First-principles data

When cubic MgAl2 (Fd-3m, no. 227) (biaxially strained by +0.75% in the (001) plane) is calculated with DFT-PBEsol, the volume is 18.6 Å³ per atom.
When cubic Bi2Rh2O7 (Fd-3m, no. 227) is calculated with DFT (LDA), the volume is 11.9 Å³ per atom.
When monoclinic ordered Ta0.25Nb0.75N (C2/m, no. 12) is calculated with DFT-r2SCAN, the volume is 10.8 Å³ per atom.
When monoclinic In5GaNAs5 (Cm, no. 8) is calculated with PET-OMat-S (machine-learned potential), the volume is 26.0 Å³ per atom.
We ran DFT-PBEsol on Ge3Si (P3m1) and found that its volume is 22.0 Å³ per atom.
We ran DFT-r2SCAN on orthorhombic Ba3HfTi2O9 (Pmm2, no. 25) and found that its volume is 13.5 Å³ per atom.
When spinel CoCr2O4 is calculated with MACE-MPA-0 (machine-learned potential), the volume is 10.7 Å³ per atom. Measurements on it find a volume of 10.34 Å³/atom (diffraction).
We ran WC on trigonal ordered In0.5Ga0.5Sb (P3m1, no. 156) and found that its volume is 32.1 Å³ per atom.
We ran DFT-PBEsol on Co2Ni2Cu (R-3m) (+1.5% biaxial strain in the (0001) plane) and found that its volume is 10.8 Å³ per atom.
We ran DFT-PBE on 8H-SiC (P63mc) (-1.6% uniaxial strain along [1-100]) and found that its volume is 10.4 Å³ per atom. Experimentally, unstrained SiC (8-layer polytype, P63mc) has a volume of 10.34 Å³/atom (diffraction).
We ran PBE+D3(BJ) on cinnabar-type HgSe (P3221) and found that its volume is 25.9 Å³ per atom. In experiments on HgSe (F-43m), the volume is 28.07 Å³/atom (diffraction).
When tetragonal WRe2O9 (P4/mmm, no. 123) is calculated with DFT-PBEsol, the volume is 13.5 Å³ per atom.
We ran PET-OMAD-S (machine-learned potential) on orthorhombic Ta2Mo3Co3 (Amm2, no. 38) (P = 3 GPa) and found that its volume is 13.9 Å³ per atom.
We ran DFT-r2SCAN on t-HfO2 (biaxially strained by +2% in the (110) plane) and found that its volume is 11.3 Å³ per atom. In the lab, unstrained HfO2 (P21/c) shows a volume of 11.53 Å³/atom (diffraction).
When Ta3Nb4N7 (I4/mmm) (I4/mmm order with 38% unlike pairs) is calculated with PET-OMat-S (machine-learned potential), the volume is 11.0 Å³ per atom.
When monoclinic MoReS4 (Pm, no. 6) is calculated with DFT (LDA), the volume is 16.6 Å³ per atom.
We ran DFT-r2SCAN on cubic CaSO4 (F-43m, no. 216) (-2% axial strain in the [111] direction) and found that its volume is 25.3 Å³ per atom. In the lab, unstrained CaSO4 (Cmcm) shows a volume of 12.72 Å³/atom (diffraction).
When CaCu3V4O12 (C2/m) is calculated with PBE+U, the volume is 10.2 Å³ per atom. Experimentally, CaCu3V4O12 (Im-3) has a volume of 9.66 Å³/atom (diffraction).
We ran DFT (LDA) on cubic LaTiO3 (Pm-3m) and found that its volume is 11.7 Å³ per atom. Experimentally, LaTiO3 (Pm-3m) has a volume of 12.05 Å³/atom (diffraction).
When tetragonal Sr4V3O10 (I4/mmm, no. 139) (biaxially strained by +0.5% in the (001) plane) is calculated with SevenNet-l3i5 (machine-learned potential), the volume is 12.9 Å³ per atom.
When α-cristobalite GeO2 (P4_12_12, no. 92) is calculated with r²SCAN+SOC, the volume is 14.7 Å³ per atom. In experiments on GeO2 (P42/mnm), the volume is 9.21 Å³/atom (diffraction).
When rhombohedral Ca3Mn2O6 (R-3c, no. 167) is calculated with PBE+U, the volume is 12.1 Å³ per atom.
When monoclinic Mg3Cd4HgSe8 (Pm, no. 6) (biaxially strained by -2% in the (010) plane) is calculated with DFT (LDA), the volume is 26.0 Å³ per atom.
When NaCl-type CuI is calculated with GFN1-xTB (tight binding), the volume is 24.3 Å³ per atom. Experimentally, CuI (F-43m) has a volume of 27.74 Å³/atom (diffraction).